{"formula": "Cr3W6Ta2", "sg": "C2/m", "xc": "PBEsol", "Debye temperature from elastic constants [K]": 366.7}
{"formula": "Hf₂MoWO₁₀", "sg": "Pm", "xc": "r²SCAN", "remark": "doubtful", "hole effective mass (harmonic mean over directions) [mₑ]": 2.792}
{"formula": "Na2LiSbS4", "sg": "I-4", "case": "on the lattice of Na2LiSbSe4", "xc": "r²SCAN", "remark": "doubtful: it relaxed to a cell whose proportions differ from the given one's by over 8%", "calculated direct gap Eg,dir [eV]": 2.687}
{"formula": "CrCo₂Ge", "sg": "P4/mmm", "xc": "PBEsol", "net magnetic moment μ [μB per atom]": 1.00}
{"formula": "beta-Si₃N₄", "sg": "P6₃/m", "case": "uniaxial strain ∥ [0001]: -1.6%", "measured": "unstrained Si3N4 (P63/m): volume = 10.39 Å³/atom (200 K, diffraction)", "xc": "r2SCAN+rVV10", "cell volume per atom [A^3/atom]": 10.3}
{"formula": "LiFeBr₂I₂", "sg": "C2", "case": "-1.5% (001) biaxial strain", "xc": "PBEsol", "net magnetic moment μ [μB per atom]": 0.00}
{"formula": "PbSi₅Ge₆", "sg": "P3m1", "case": "pressurized to 1 GPa", "xc": "r²SCAN", "DOS near EF (about ±0.4 eV) [states/eV per atom]": 0.137}
{"formula": "SrMg₂As₂O₈", "sg": "R-3", "xc": "r²SCAN", "conduction-band effective mass [mₑ]": 0.43}
{"formula": "MnIr₂Al₄", "sg": "R-3m", "xc": "PBEsol", "DOS near EF (about ±0.2 eV) [states/eV per atom]": 0.324, "DOS spin polarization near EF [%]": -19.34, "largest single-site spin moment (m_max) [Bohr magnetons]": 2.995, "orbital moment of the most magnetic element [Bohr magnetons]": 0.050}
{"formula": "ZrCoAs", "sg": "P4/nmm", "case": "on the lattice of ZrIrAs", "xc": "OFR2", "DOS near EF (about ±0.2 eV) [states/eV per atom]": 0.981}
{"formula": "W₃Se₄", "sg": "P6₃/m", "xc": "vdW-DF-cx", "formation energy [eV/atom]": -0.04}
{"formula": "La₂MnCuSi₄", "sg": "Amm2", "xc": "r²SCAN", "formation energy [eV/atom]": -0.61}
{"formula": "Mg3Pb4S7", "sg": "R-3m", "case": "at 1.5 GPa", "xc": "PET-MAD-S 1.6 (machine-learned potential)", "cell volume per atom [A^3/atom]": 22.2}
{"formula": "Ga3B4N6As", "sg": "R3m", "case": "on the lattice of Al3B4N6As", "xc": "PBEsol", "DOS near EF (about ±0.4 eV) [states/eV per atom]": 0.048}
{"formula": "B₄P₂BiSb", "sg": "P3m1", "xc": "HSE06", "remark": "doubtful: it includes the strain energy of another functional's geometry", "formation energy [eV/atom]": 0.27}
{"formula": "W₂Mo", "sg": "Cmcm", "case": "+0.8% (001) biaxial strain", "xc": "HSE06", "calculated electronic band gap [eV]": 0.00}
{"formula": "VRuCoPt", "sg": "Pmmm", "xc": "PET-OMat-S (machine-learned potential)", "remark": "without LO-TO splitting", "highest Γ-point phonon frequency [1/cm]": 235}
{"formula": "K2MnBr4", "sg": "I4/mmm", "xc": "r²SCAN", "remark": "not the ground state; doubtful", "conduction-band effective mass [mₑ]": 1.13}
{"formula": "Li₂HCl", "sg": "R-3m", "case": "+3% (0001) biaxial strain, out-of-plane dimension fixed", "xc": "HSE06@PBE", "calculated direct gap Eg,dir [eV]": 4.984}
{"formula": "chalcostibite CuSbS2", "sg": "Pnma", "measured": "volume = 20.69 Å³/atom (diffraction)", "xc": "MACE-MPA-0 (machine-learned potential)", "cell volume per atom [A^3/atom]": 21.4}
{"formula": "Sc₄RuCo", "sg": "P4/mmm", "xc": "mTASK", "calculated electronic band gap [eV]": 0.00}
{"formula": "La2Ni2O5", "sg": "C2/c", "case": "at 6 GPa", "xc": "HSE06", "calculated electronic band gap [eV]": 2.02}
{"formula": "Al₂Ga₂S₅Se", "sg": "C2", "case": "+1.5% (001) biaxial strain, out-of-plane dimension fixed", "xc": "PBEsol", "remark": "doubtful: two programs disagree under PBEsol", "energy relative to the unstrained structure [meV per atom]": 5.382}
{"formula": "MgPt₂", "sg": "Fd-3m", "case": "cell parameters taken from MgNi₂", "xc": "EAM (force field)", "polycrystalline longitudinal sound velocity [km/s]": 4.662, "transverse elastic wave velocity in the polycrystal [km/s]": 1.998, "Debye temperature from elastic constants [K]": 274.1}